First-principles data

| formula | space group | case | theory | result | measured |
|---|---|---|---|---|---|
| BaCu3V2O8(OH)2 | C2/m | - | r²SCAN | calculated density 4.69 g/cm^3; ΔE vs. competing phases -8 meV atom⁻¹; crystal binding energy relative to isolated atoms 4.98 eV atom⁻¹ | BaCu3V2O8(OH)2 (vesignieite): density 4.604 g/cm³ (single crystal, observed specific gravity) |
| FeIrF6 | R-3, rhombohedral | - | r²SCAN | μ0H_a (r2SCAN, self-consistent) 0.7 T; magnetic hardness parameter κ (self-consistent r2SCAN) 0.78; theoretical maximum BH product from self-consistent r2SCAN calculations 70 kJ/m³; r²SCAN-calculated μ_0M_s 0.59 T | - |
| KBe4AsSe3 | Amm2, orthorhombic | - | rev-vdW-DF2 | formation energy -0.7 eV atom⁻¹ | - |
| ScMnGe | P-62m, hexagonal | - | PBE | maximum local magnetic moment 2.31 Bohr magnetons; magnetization 0.51 T; Fermi-level spin polarization magnitude 40 %; lowest energy among non-FM spin configurations, referenced to FM 6 meV per magnetic atom | - |
| CsHg(PO4)Xe | C2, monoclinic | - | r²SCAN+rVV10 | total magnetic moment per atom 0.0 μ_B/atom | - |
| TlAuCl2 | I4/mcm, tetragonal | start: r²SCAN | G₀W₀@r²SCAN | smallest direct quasiparticle gap from G0W0 on top of r2SCAN 2.79 eV; direct QP gap minus fundamental QP gap (G_0W_0 from r2SCAN) 0.00 eV | - |
| K2NiF5 | P4/mmm | - | r²SCAN+U | lowest energy among non-FM spin configurations, referenced to FM -81 meV per magnetic atom | - |
| La2Co14Zn3 | R3m, rhombohedral | - | r²SCAN | formation energy 0.0 eV atom⁻¹ | - |
| Rb2MnO3 | Cmcm | - | r²SCAN+U | maximum local magnetic moment 2.41 Bohr magnetons; magnetization 0.00 T; lowest energy among non-FM spin configurations, referenced to FM -11.5 meV per magnetic atom | - |
| Eu2RhPd | Amm2, orthorhombic | - | PBE | calculated density 8.87 g/cm^3; ΔE vs. competing phases 53 meV atom⁻¹; crystal binding energy relative to isolated atoms 3.86 eV atom⁻¹; electronic DOS g(EF) 2.51 per eV per atom | - |
| Pb2InTaO6 | P2_1/c, monoclinic | - | r²SCAN | formation energy -2.1 eV atom⁻¹ | - |
| Ba3Y2Th3O12 | P-3m1, trigonal | - | r²SCAN | theoretical bandgap 2.9 eV | - |
| LiWOF2 | P1, triclinic | - | r²SCAN+rVV10 | theoretical minimum direct band gap 1.01 eV | - |
| ordered Cs0.5Rb0.5CuO | Immm, orthorhombic | - | r²SCAN | theoretical bandgap 1.4 eV | - |
| MnO2 | C2/m, monoclinic | - | r²SCAN | theoretical minimum direct band gap 1.77 eV | MnO2 (β, P42/mnm): band gap 0.26 eV |
| GaGe2IBr6 | P-1, triclinic | - | r²SCAN+D4 | formation energy -0.7 eV atom⁻¹ | - |
| CaPa2As4 | I-42d, tetragonal | - | r²SCAN | formation energy -1.2 eV atom⁻¹ | - |
| BaCdPb | P63mc | - | r²SCAN | theoretical bandgap 0.0 eV | - |
| RbFe4Ni3As2 | R-3m, rhombohedral | - | r²SCAN | total magnetic moment per atom 1.3 μ_B/atom | - |
| La2Rh3IrSi4 | Ibam, orthorhombic | - | PBEsol | cell volume per atom 17 Å³ per atom | - |
| AuBe2N | I-42d, tetragonal | - | HSE06 | theoretical bandgap 0.0 eV | - |
| zincblende GaSb | F-43m, cubic | - | HSEsol | cell volume per atom 28 Å³ per atom | - |
| SrRu2Si2 | I4/mmm | - | PBE | total magnetic moment per atom 0.0 μ_B/atom | - |
| wolframite-type MnMoO4 | P2/c, monoclinic | - | PBE | total magnetic moment per atom 0.0 μ_B/atom | - |
| Fe(OH)2F | Cc, monoclinic | - | r²SCAN | cell volume per atom 9 Å³ per atom | - |
| SbCl3F6 | P-1, triclinic | - | r²SCAN+D4 | cell volume per atom 18 Å³ per atom | SbCl3F6 (Cmce): volume 18.11 Å³/atom (130 K, diffraction) |
| LiMnGa4 | P4_2/mmc, tetragonal | - | r²SCAN | cell volume per atom 16 Å³ per atom | - |
| ZnI2 | I-42d, tetragonal | - | HSE06 | theoretical minimum direct band gap 3.99 eV | ZnI2 (I41/acd): band gap 4.75 eV |
| CaCdSb2 | Imm2, orthorhombic | - | r²SCAN+rVV10 | calculated density 6.03 g/cm^3; ΔE vs. competing phases 27 meV atom⁻¹; crystal binding energy relative to isolated atoms 2.90 eV atom⁻¹; electronic DOS g(EF) 0.11 per eV per atom | - |
| CsCoO2 | I-42d | - | r²SCAN+U | maximum local magnetic moment 2.72 Bohr magnetons; magnetization 0.00 T; lowest energy among non-FM spin configurations, referenced to FM -295 meV per magnetic atom | CsCoO2 (Cmce): ordered moment 2.628 μB (for Co, 300 K, neutron powder diffraction) |
| NiO | P6_3/mmc, hexagonal | - | HSE06 | formation energy -1.4 eV atom⁻¹ | NiO (Fm-3m): formation enthalpy -239.7 kJ/mol (298 K, Kubaschewski thermochemical tables) |
| Y4Cu3Al5 | Amm2 | - | r²SCAN | cell volume per atom 19 Å³ per atom | - |